Calculated properties

## Ti3VC2N2 [No. 160]
DFT-PBEsol results
volume: 9.3 Å³/atom

## SnSrTiZrO6 [No. 216]
DFT-PBE results
volume: 13.3 Å³/atom

## PtNiTe2 [P-3m1], -1.5% uniaxial strain along [1-100]
DFT-PBE results
volume: 20.3 Å³/atom

## Na2Zn2SiSe [No. 99], (001) biaxial strain, ε = -3%
DFT-PBEsol results
volume: 19.6 Å³/atom

## Ba3ZnP2S [P4/mmm]
DFT-PBE results
volume: 33.7 Å³/atom

## sodium manganese(III) oxide [No. 2], [001] axis strained uniaxially by -0.5%
PET-OMat-S (machine-learned potential) results
volume: 11.3 Å³/atom
measured: unstrained NaMnO2 (C2/m): volume 10.70 Å³/atom (diffraction)

## Y2AlBN4 [Cm]
r²SCAN+rVV10 results
volume: 13.1 Å³/atom

## TaV2MoCN3 [No. 156], (0001) biaxial strain, ε = +2.4%
DFT-r2SCAN results
volume: 10.0 Å³/atom

## KAgTe [No. 129], [100] axis strained uniaxially by +1.5%
PET-MAD-S 1.6+D3(BJ) (machine-learned potential) results
volume: 29.5 Å³/atom

## CaCuV4O12 [No. 2], (001) biaxial strain, ε = -1.5%
DFT-PBE results
volume: 13.6 Å³/atom

## Nb3NiZn [No. 107], [100] axis strained uniaxially by +0.8%
DFT-PBE results
volume: 16.0 Å³/atom

## Al2Ge2O7 [No. 15]
DFT-PBE results
volume: 11.9 Å³/atom
measured: volume 11.39 Å³/atom (diffraction)

## ordered Sn0.5Si0.5O2 [No. 14]
rigid-ion Morse (force field) results
volume: 10.1 Å³/atom

## C15 ZrV2, (001) biaxial strain, ε = +2.4%
DFT (LDA) results
volume: 15.7 Å³/atom
measured: unstrained ZrV2 (Fd-3m): volume 17.01 Å³/atom (diffraction)

## barium dioxide [No. 62]
DFT-r2SCAN results
volume: 16.7 Å³/atom
measured: BaO2 (I4/mmm): volume 16.52 Å³/atom (diffraction)

## Mg4ZrSnO8 [No. 10], (001) biaxial strain, ε = +3%
DFT-PBEsol results
volume: 11.7 Å³/atom